Calculated properties

formula; symmetry; functional; remark; magnetic moment [Bohr magnetons per atom]; measured
V6MoGe6; P6/mmm; r2SCAN; -; 0.00; -
LiCrGeS4; Imma; r2SCAN; -; 0.00; -
Ag2CaTiO4; Pnnm; PBE; -; 0.00; -
CsRuSb; P4/nmm; PBE; -; 0.00; -
LiFe2(PO4)2; Cm; r2SCAN+U; -; 0.00; -
GdMnAu2; Fm-3m; r2SCAN; -; 0.69; -
bismuth oxyselenide; P-3m1; HSE06+D3; -; 0.00; -
iron trifluoride; C2; r2SCAN+U; -; 0.25; -
orthorhombic GdTiO3; -; r2SCAN+U; -; 1.20; net moment 1.2 μB/atom (by magnetometry, on a single crystal)
KMg4N3; P4/mmm; r2SCAN; -; 0.00; -
YB3C; Cmmm; r2SCAN; -; 0.00; -
CuFeO(PO4); C2/c; r2SCAN+U; -; 0.00; -
NaScO2; Fd-3m; HSE06; -; 0.00; -
BeSiTe3; C2/m; r2SCAN+rVV10; -; 0.00; -
ZnPH; Pmn21; r2SCAN; -; 0.00; -
In2CrAsTe3; R3m; r2SCAN+rVV10; the magnetic order is undecided; 0.00; -